Simulation summary

Q: What does GGA-PBEsol give for an orthorhombic VCoCu(010) slab (Imm2, No. 44) (slab thickness = 7.0 Å)?
A: The WF is 4.59 eV.

Task: estimate the GGA-PBEsol result for rock salt BaS (Fm-3m, No. 225).
Answer: average volume per atom 32.2 Å^3/atom
In experiments on it, the volume is 32.58 Å³/atom (diffraction).

Task: estimate the DFT-LDA result for a neutral Sb-on-Ga antisite defect (next to 1 As and 3 Sb) in trigonal Ga2AsSb (P3m1, No. 156) (vs. pure elements, 36 atoms/cell) (remark: doubtful: it includes the strain energy of another functional's geometry).
Answer: E_f 1.84 eV

Q: What does PW91 give for a neutral vacant S site in hexagonal TaSnS2 (P63/mmc, No. 194) (simulation box of 32 atoms) (remark: doubtful)?
A: The average DOS within approximately ±0.4 eV of the Fermi level is 0.266 states/eV per atom.